DFT results

hybrid DFT (HSE06) predicts that BaAgInGa2 (No. 44) (remark: doubtful: it includes the strain energy of another functional's geometry) has a ΔHf of -0.4 eV atom⁻¹.
LAK predicts that Ba2NCl (R-3m) (remark: doubtful: it includes the strain energy of another functional's geometry) has a ΔHf of -1.6 eV atom⁻¹.
BEEF-vdW gives vanadyl molybdate (No. 85) (remark: doubtful: it relaxed to a cell whose proportions differ from the given one's by over 8%) a ΔHf of -2.2 eV atom⁻¹.
MS0 predicts that Hg4S2SeTe (No. 8) (remark: doubtful: it includes the strain energy of another functional's geometry) has a ΔHf of 0.0 eV atom⁻¹.
DFT (PBEsol) gives BaPt4Au (P-6m2) a ΔHf of -0.5 eV atom⁻¹.
DFT (PBEsol) predicts that W2Rh3Zn (No. 123) has a ΔHf of -0.3 eV atom⁻¹.
TM gives Al5As3Sb2 (No. 44) a ΔHf of -0.2 eV atom⁻¹.
DFT (r2SCAN) predicts that AgAlSiSe4 (No. 82) has a ΔHf of -0.6 eV atom⁻¹.
optB86b-vdW gives caesium tribromide (No. 2) (remark: doubtful: it includes the strain energy of another functional's geometry) a ΔHf of -1.2 eV atom⁻¹. In the lab, CsBr3 (Pnma) shows a formation enthalpy of -432.6 kJ/mol (298.15 K, National Bureau of Standards evaluation of measurements).
DFT (r2SCAN) predicts that Li2MgGeSe3S (No. 1) has a ΔHf of -1.1 eV atom⁻¹.
DFT (r2SCAN) predicts that SnGe3O8 (No. 65) has a ΔHf of -1.8 eV atom⁻¹.
DFT (r2SCAN) predicts that Cu2SiSe3 (Imm2) has a ΔHf of -0.3 eV atom⁻¹.
DFT-LDA gives YTiPt4Al2 (P-6m2) (remark: doubtful: it includes the strain energy of another functional's geometry) a ΔHf of -1.1 eV atom⁻¹.
LAK gives CdN6 (No. 5) (remark: doubtful: it includes the strain energy of another functional's geometry) a ΔHf of 0.4 eV atom⁻¹. When CdN6 (Pbca) is measured, the formation enthalpy is 108 kcal/mol (298 K).
hybrid DFT (HSE06) gives BaAuCdGe2 (No. 119) (remark: doubtful: it includes the strain energy of another functional's geometry) a ΔHf of -0.5 eV atom⁻¹.
RPA@r2SCAN predicts that AlPdGa (P-6m2) (remark: doubtful: it includes the strain energy of another functional's geometry) has a ΔHf of -0.4 eV atom⁻¹.
DFT (r2SCAN) predicts that Mg9CdIn2 (P-3m1) has a ΔHf of -0.1 eV atom⁻¹.
rMS-RPBEl gives PdAuCuZn (No. 47) a ΔHf of -0.3 eV atom⁻¹.
r2SCAN-L gives CaZnAg4 (No. 216) a ΔHf of -0.1 eV atom⁻¹.
LDA+SOC predicts that SnCSi6 (No. 25) (remark: doubtful: it includes the strain energy of another functional's geometry) has a ΔHf of 0.2 eV atom⁻¹.
optB88-vdW gives ScAu4Sn (P6/mmm) (remark: doubtful: it includes the strain energy of another functional's geometry) a ΔHf of -0.4 eV atom⁻¹.
r2SCAN+D3(BJ)-ATM predicts that MgSc2Se4 (I-42m) has a ΔHf of -1.6 eV atom⁻¹.
DFT-LDA predicts that copper monoxide (No. 131) has a ΔHf of -0.8 eV atom⁻¹. As measured, CuO (C2/c) has a formation enthalpy of -37.1 kcal/mol (298 K).
DFT (r2SCAN) predicts that Ti3PbB (No. 221) has a ΔHf of -0.4 eV atom⁻¹.
hybrid DFT (HSE06) gives Na2InRhCl6 (R3) a ΔHf of -1.3 eV atom⁻¹.
DFT-LDA predicts that In4P2BiSb (No. 156) has a ΔHf of -0.1 eV atom⁻¹.
BEEF-vdW predicts that Nb3MoRu2 (No. 65) has a ΔHf of -0.2 eV atom⁻¹.
DFT (PBEsol) predicts that RuNiAg2 (No. 225) has a ΔHf of 0.6 eV atom⁻¹.
DFT (PBEsol) gives Ba5CaSr3Mg3 (No. 35) a ΔHf of 0.0 eV atom⁻¹.
LAK predicts that MgZnCd2Se4 (No. 8) (remark: doubtful: it includes the strain energy of another functional's geometry) has a ΔHf of -1.0 eV atom⁻¹.
LAK gives Sn5Ge4Pb3 (P3m1) (remark: doubtful: it includes the strain energy of another functional's geometry) a ΔHf of 0.2 eV atom⁻¹.
MACE-MPA-0 (machine-learned potential) predicts that SrMgTiPt2 (No. 119) has a ΔHf of -0.8 eV atom⁻¹.